First-principles data

compound & symmetry & case & method & remark & calculated bandgap energy [eV] & measured \\
\hline
Zn2YCaGe2 & P-3m1 & - & r²SCAN & - & 0.00 & - \\
Al3Mn4Si & P4/mmm & under biaxial strain of +2.25% in the (001) plane & GGA-PBEsol & - & 0.00 & - \\
stannite-type copper cadmium tin sulfide & - & - & r2SCAN+D3(BJ) & - & 0.33 & band gap 1.45 eV \\
RuPb & Pm-3m & on the lattice of RuSn & HSE & - & 0.00 & - \\
CdI2-type SiS2 & P-3m1 & +1.5% uniaxial strain along [11-20] & B3LYP & - & 2.66 & - \\
In6P3As2Sb & P3m1 & - & LAK & - & 0.00 & - \\
Ru2LaSi2N & I4/mmm & under uniaxial strain of +3% in the [110] direction, other dimensions fixed & r²SCAN & - & 0.00 & - \\
In3CuSc3Si2 & P-62m & - & BEEF-vdW & - & 0.00 & - \\
AuK3O2 & Ibam & lattice fixed to that of K3AgO2 & GGA-PBEsol & - & 2.05 & - \\
Sn2BeMgP2As2 & P1 & under biaxial strain of +1% in the (001) plane & DD-r2SCANH & - & 1.55 & - \\
NiCa2P & Amm2 & - & PBEsol+DMFT & - & 0.00 & - \\
W2HfSi2C5 & P3m1 & - & rSCAN & - & 0.00 & - \\
PbInScCl6 & P312 & lattice fixed to that of ScInPbBr6 & HSE & - & 4.85 & - \\
Cu3SbTe2S2 & Cmm2 & - & HISS & - & 0.00 & - \\
Rb2LiSb & F-43m & - & HSE & - & 1.46 & - \\
Al2IrCu3Ta2 & P4mm & - & HSE & - & 0.00 & - \\
Zn2MgO3 & I4/mmm & - & evGW@r2SCAN & - & 4.42 & Zn2MgO3 (alloy, P63mc): band gap 3.99 eV (film, optical transmission) \\
Sn4SeTe7 & Cm & - & HSE & - & 0.00 & - \\
TlIn2RbSe4 & P-6m2 & under biaxial strain of +2% in the (10-10) plane & TPSS & - & 0.86 & - \\
NiRhV6 & Pm-3 & - & SCAN+rVV10 & - & 0.00 & - \\
Al2GaIn2P5 & I-4m2 & - & HSE & - & 2.22 & - \\
InPdRuMg & F-43m & - & HSE & - & 0.00 & - \\
PbKCsF6 & P3m1 & - & DD-RSH-CAM & - & 9.15 & - \\
Rb2TeSOF4 & Cm & - & HSE & - & 3.48 & - \\
InLuY2Mg2 & P-3m1 & +1.5% (0001) biaxial strain, out-of-plane dimension fixed & GGA-PBEsol & - & 0.00 & - \\
W6AlTa & P4/mmm & - & r²SCAN & - & 0.00 & - \\
InScNa2Br6 & R3 & - & HSEsol+SOC & - & 3.30 & - \\
Ta2O5 & Cmmm & +1.2% biaxial strain in the (100) plane & DD-RSH-CAM+SOC & - & 4.70 & unstrained Ta2O5 (phase not stated): band gap 4.0 eV \\
Si2Al3 & R-3m & - & HISS & - & 0.00 & - \\
Ge5Si & P3m1 & +0.8% uniaxial strain along [0001] & r2SCAN0 & doubtful: the run may have ended in a false, metastable or unconverged electronic or spin state & 1.74 & - \\
aluminum antimonide & - & - & HSE & - & 1.79 & band gap 1.6 eV (300 K) \\
Pb2Hg2Zn3Te7 & R3m & on the lattice of Cd2Hg2Zn3Te7 & PBEsol0+SOC & - & 1.34 & - \\